DFT results

Formula & Symmetry & Case & Functional & Result & experimental value \\
\hline
tetragonal ScRhPtSn & No. 119 & +4.5% (110) biaxial strain, out-of-plane dimension fixed & vdW-DF-cx & density of states within about 0.2 eV of the Fermi level 0.570 states/eV per atom; mean Fermi velocity 2.523 10⁵ m/s & - \\
tetragonal Ti3MoCoAl5 & No. 99 & - & r2SCAN & density of states within about 0.2 eV of the Fermi level 0.660 states/eV per atom & - \\
SiMnSe4 & C2/m & - & HSE12s & largest spin moment on one atom 4.005 μB & - \\
AlB2-type chromium diboride & - & - & r2SCAN & density of states within about 0.2 eV of the Fermi level 0.399 states/eV per atom; mean Fermi velocity 3.265 10⁵ m/s; spin polarisation near the Fermi level 68.18 %; shear modulus (Hill average) 196.5 GPa; Young's modulus (Hill average) 465.2 GPa; elastic constant C11 604.3 GPa & shear modulus = 175 GPa (single crystal, 300 K, rectangular parallelepiped resonance), Young's modulus = 540 GPa, C11 = 583.7 GPa (single crystal, 300 K, rectangular parallelepiped resonance) \\
Mn5CoZn4 & P4/mmm & - & r2SCAN & formation energy -0.1 eV/atom & - \\
tetragonal LaCoGe & No. 129 & -1.5% biaxial strain parallel to (001) & PBEsol & mean in-plane stress, positive in tension -2.005 GPa & - \\
orthorhombic SrAg2Pt & No. 63 & - & PBEsol & lowest optical phonon at the zone centre (negative if imaginary) 53.00 cm⁻¹ & - \\
cubic Mg2RuH6 & No. 225 & uniaxial [111] strain of -2% & LDA & calculated band gap 3.0 eV & - \\